crystal & symmetry & method & remark & result & expt. \\
\hline
Au7Li3Pt2 & No. 123 & DFT-r2SCAN & - & shear modulus 44 GPa & - \\
K4O4Pb & No. 114 & DFT-r2SCAN & - & net moment 0.00 μB/atom & - \\
MoB (molybdenum monoboride) & No. 141 & DFT-PBE & - & volume 10.4 Å³/atom & volume = 10.23 Å³/atom (diffraction) \\
F3HeMn & No. 140 & r2SCAN+U & - & net moment 0.80 μB/atom & - \\
matlockite lead chlorofluoride & - & PBE0 & - & volume 20.6 Å³/atom & volume = 20.40 Å³/atom (diffraction) \\
ClNd3O4 & No. 51 & DFT-HSE06 & 4f levels left out & theoretical band gap 2.71 eV & - \\
Ag2O4V & No. 2 & r2SCAN+U & - & net moment 0.00 μB/atom & - \\
CrCsF4 & No. 189 & DFT-PBE & - & energy of formation -2.77 eV/atom & - \\
Ba(NH2)2 & I41/amd & derived from G0W0 with the Bethe-Salpeter equation (from r2SCAN) & - & theoretical mismatch between the optical gap and 3.9 eV 0.00 eV & - \\
NbSnTi & No. 194 & DFT-r2SCAN & - & volume 18.9 Å³/atom & - \\
Ba3AlS4Cl & Pnma & DFT-HSE06 & - & theoretical least direct gap 4.36 eV & - \\
Au3HoPd4 & No. 47 & vdW-DF3-opt2 & - & density 14.61 g/cm³; states at Fermi level 0.324 per eV per atom & - \\
CsTaF6 (cesium hexafluorotantalate) & No. 166 & DFT-PBE & - & density 4.26 g/cm³; energy above competing phases -120 meV/atom; cohesive energy 5.28 eV/atom & - \\
gamma-magnesium hydride & - & DFT-r2SCAN & - & density 1.47 g/cm³; energy above competing phases -263 meV/atom; cohesive energy 2.39 eV/atom & MgH2 (P42/mnm): cohesive energy = 2.27 eV per atom; MgH2 (tetragonal, P42/mnm): density = 1.45 g/cm³ (298 K) \\
CdS2O7 (cadmium disulfate) & No. 14 & DD-r2SCANH with spin-orbit coupling & - & excess of the least direct gap over the band gap by DD-r2SCANH 0.02 eV & - \\
KCaSb & P4/nmm & r2SCANh & - & energy of formation -1.01 eV/atom & - \\